Simulation summary

Q: What does HSE06 give for MgTaNbO₆ in P2₁2₁2, No. 18?
A: The high-frequency relative permittivity is 4.15, the optical refractive index is 2.04, the linear birefringence is 0.158, the normal-incidence reflectance below the band gap is 0.116 and the electronic polarizability volume is 12.5 Å³ per formula unit.

Q: What does HSE06 give for K₂Co(H₂P₂O₇)₂·2H₂O in P-1, No. 2?
A: The high-frequency relative permittivity is 2.27, the optical refractive index is 1.51, the linear birefringence is 0.036, the normal-incidence reflectance below the band gap is 0.041 and the electronic polarizability volume is 25.3 Å³ per formula unit.

Q: What does HSE06 give for GdTiO3 in Pnma?
A: The high-frequency relative permittivity is 4.96, the optical refractive index is 2.23, the linear birefringence is 0.059, the normal-incidence reflectance below the band gap is 0.145 and the electronic polarizability volume is 8.05 Å³ per formula unit.

Q: What does r²SCAN+U and HSE06 give for perovskite KCoF3 in Pm-3m?
A: The high-frequency relative permittivity is 2.26, the ionic permittivity is 4.86, the optical refractive index is 1.50, the linear birefringence is 0.000, the normal-incidence reflectance below the band gap is 0.040 and the electronic polarizability volume is 4.73 Å³ per formula unit.
Experimentally, it has an electronic permittivity of 2.18 (infrared reflectivity fit) and a refractive index of 1.475 (at 589 nm).

Q: What does HSE06 give for Mg₂SnSiN₄ in I-42m, No. 121?
A: The high-frequency relative permittivity is 4.74, the optical refractive index is 2.18, the linear birefringence is 0.162, the normal-incidence reflectance below the band gap is 0.137 and the electronic polarizability volume is 12.8 Å³ per formula unit.

Q: What does HSE06 give for NiFeO(PO₄) in Pnma, No. 62?
A: The high-frequency relative permittivity is 3.84, the optical refractive index is 1.96, the linear birefringence is 0.178, the normal-incidence reflectance below the band gap is 0.105 and the electronic polarizability volume is 10.0 Å³ per formula unit.

Q: What does HSE06 give for BiVSbO₆ in C2/c, No. 15?
A: The high-frequency relative permittivity is 5.28, the optical refractive index is 2.30, the linear birefringence is 0.125, the normal-incidence reflectance below the band gap is 0.155 and the electronic polarizability volume is 16.3 Å³ per formula unit.

Q: What does HSE06 give for CaCu₂SnS₄ in I-42m, No. 121?
A: The high-frequency relative permittivity is 5.94, the optical refractive index is 2.44, the linear birefringence is 0.047, the normal-incidence reflectance below the band gap is 0.175 and the electronic polarizability volume is 26.4 Å³ per formula unit.

Task: estimate the r2SCAN result for Y₂RhSbO₇ in Imma, No. 74.
Answer: high-frequency relative permittivity 5.04, ionic permittivity 10.2, optical refractive index 2.25, linear birefringence 0.091, normal-incidence reflectance below the band gap 0.147 and electronic polarizability volume 18.4 Å³ per formula unit

Task: estimate the r²SCAN and r²SCAN+rVV10 result for potassium tetrabromopalladate(II) in P4/mmm, No. 123.
Answer: high-frequency relative permittivity 3.07, ionic permittivity 1.90, optical refractive index 1.75, linear birefringence 0.227, normal-incidence reflectance below the band gap 0.075 and electronic polarizability volume 22.2 Å³ per formula unit

Task: estimate the HSE06 result for InAlSnF₆ in Cm, No. 8.
Answer: high-frequency relative permittivity 2.98, optical refractive index 1.73, linear birefringence 0.068, normal-incidence reflectance below the band gap 0.071 and electronic polarizability volume 12.8 Å³ per formula unit

Q: What does r2SCAN give for SnTa₂O₆ in C2/c, No. 15?
A: The high-frequency relative permittivity is 5.58, the ionic permittivity is 53.8, the optical refractive index is 2.36, the linear birefringence is 0.191, the normal-incidence reflectance below the band gap is 0.164 and the electronic polarizability volume is 16.8 Å³ per formula unit.
As measured, it has a refractive index of 2.418 (at 589 nm, middle principal value).

Task: estimate the HSE06 result for Cs₃Zr₂I₉ in P6₃/mmc, No. 194.
Answer: high-frequency relative permittivity 4.27, optical refractive index 2.07, linear birefringence 0.163, normal-incidence reflectance below the band gap 0.121 and electronic polarizability volume 73.7 Å³ per formula unit

Q: What does r²SCAN and r²SCAN+rVV10 give for β-GeS2 in P21/c?
A: The high-frequency relative permittivity is 4.61, the ionic permittivity is 1.85, the optical refractive index is 2.15, the linear birefringence is 0.319, the normal-incidence reflectance below the band gap is 0.133 and the electronic polarizability volume is 10.1 Å³ per formula unit.
Experimentally, GeS2 (amorphous) has a refractive index of 2.1635 (at 532 nm).

Task: estimate the HSE06 result for AlVMoO7 in Pnma.
Answer: high-frequency relative permittivity 3.26, optical refractive index 1.80, linear birefringence 0.198, normal-incidence reflectance below the band gap 0.082 and electronic polarizability volume 14.4 Å³ per formula unit

Q: What does HSE06 give for tavorite lithium nickel fluorosulfate?
A: The high-frequency relative permittivity is 2.58, the optical refractive index is 1.61, the linear birefringence is 0.038, the normal-incidence reflectance below the band gap is 0.054 and the electronic polarizability volume is 7.12 Å³ per formula unit.